La2Zr2O7 (Fd-3m); HSE06 hybrid DFT; volume 14.2 Å³/atom; vs measured: volume = 14.35 Å³/atom (diffraction)
Hf10TlGa3C6Bi (No. 156); r2SCAN meta-GGA; net magnetic moment 0.00 μB/atom
smithsonite (ZnCO3) (R-3c), (10-17) surface; r2SCAN meta-GGA; surface energy 0.62 J/m2
LiMnPd14S16 (Cm), (101) surface; r2SCAN meta-GGA; surface energy 0.93 J/m2
MoBi2O6 (No. 113); HSE06 hybrid DFT; calculated band gap 2.76 eV; vs measured: MoBi2O6 (Pca21): optical gap = 2.66 eV (powder, microspheres, Tauc plot)
CrV2B6 (No. 191); revTPSS; formation energy -0.68 eV/atom
Mg8MoCd8Sn15As31Se (P1); r2SCAN+rVV10 (remark: the magnetic order is undecided); largest atomic moment 0.68 μB; magnetisation 0.01 T; lead of parallel spins over the best other order -1 meV per magnetic atom
HfGe2MoTe3O2F16 (No. 5); DD-r2SCANH with spin-orbit coupling; calculated band gap 3.72 eV
NiPt2 (P-3m1); r2SCAN meta-GGA; largest atomic moment 1.17 μB; magnetisation 0.00 T; size of the spin polarisation at Fermi level 0.00 %; lead of parallel spins over the best other order -43 meV per magnetic atom
Co7CaSi3 (No. 129); r2SCAN meta-GGA; formation energy -0.31 eV/atom
TiScMnO4 (No. 74), (110)-oriented surface; r2SCAN meta-GGA; surface energy 1.17 J/m2
CaCd2ZnTe4 (I-4); HSE06+D3; formation energy -0.71 eV/atom
LiMgPO4 (lithium magnesium orthophosphate) (No. 146); r2SCAN meta-GGA; volume 11.7 Å³/atom; vs measured: LiMgPO4 (Pnma): volume = 10.05 Å³/atom (diffraction)
MgSrPI (No. 156); r2SCAN meta-GGA; net magnetic moment 0.00 μB/atom
HfZr2GeO8 (I-42m); r2SCAN meta-GGA; density 7.11 g/cm³; energy above competing phases 5 meV/atom; cohesive energy 6.98 eV/atom
Pt2Ca9O9 (No. 139); r2SCAN meta-GGA; volume 14.2 Å³/atom
V4Ca4Na5O17 (No. 82), (110)-oriented surface, on: anion; r2SCAN+U; adsorption energy of H on an anion -1.56 eV
SnRhRbO4 (No. 11); r2SCAN meta-GGA; density 5.51 g/cm³; cohesive energy 4.54 eV/atom
ordered In0.25Ga0.5Al0.25As (No. 31); r2SCAN+rVV10; net magnetic moment 0.00 μB/atom
Sc12Cs2Ge3S12 (No. 12); r2SCAN meta-GGA; surface energy of the lowest termination of the easiest face 0.25 J/m²
MgRbBO3 (No. 198), gap: HSE06, wavelength: 589, thickness: 500; r2SCAN with independent particles and HSE06's gap; spread of the onset of absorption between polarisations 0.00 eV; absorption coefficient at 589 nm 0.00 per μm; limiting solar efficiency of a film 500 nm thick 0.0 %; electronic permittivity by independent particles 2.47; Abbe number 72.0
Ga2LuKS5 (No. 115); r2SCAN+rVV10; formation energy -1.37 eV/atom
MgTiTa2N4 (P-3m1); r2SCAN meta-GGA; formation energy -1.50 eV/atom
OsNdGeSi2 (No. 107), neutral Nd vacancy; r2SCAN meta-GGA (remark: 4f moments left out); change of the net moment by a vacancy 0.00 μB
FeSi2 (P4/mmm); r2SCAN meta-GGA; density 5.06 g/cm³; cohesive energy 4.88 eV/atom; states at Fermi level 0.301 per eV per atom; vs measured: density = 4.75 g/cm³ (tetragonal)
Zr8ZnN4 (No. 87), (310)-oriented surface; r2SCAN meta-GGA; surface energy 1.75 J/m2
MoBiSrLiO6 (No. 4); HSE06 hybrid DFT; calculated least direct gap 3.63 eV; calculated band gap with spin-orbit coupling 3.34 eV
AlIr2Mg2 (No. 139), (001)-oriented surface, sites: 2; the study of adsorption in the RPA (on RPBE's orbitals and structures); energy of CO on one atom less that at its best other site, in the RPA -0.14 eV
Sr3Ge2O7 (I4/mmm); r2SCAN meta-GGA; bulk modulus 152 GPa
GaCu2S3 (No. 9); r2SCAN meta-GGA; formation energy -0.58 eV/atom
Ag13Pt13B (No. 146); r2SCAN meta-GGA; net magnetic moment 0.00 μB/atom
ordered CdTe0.75Se0.25 (No. 215); r2SCAN+rVV10; volume 33.0 Å³/atom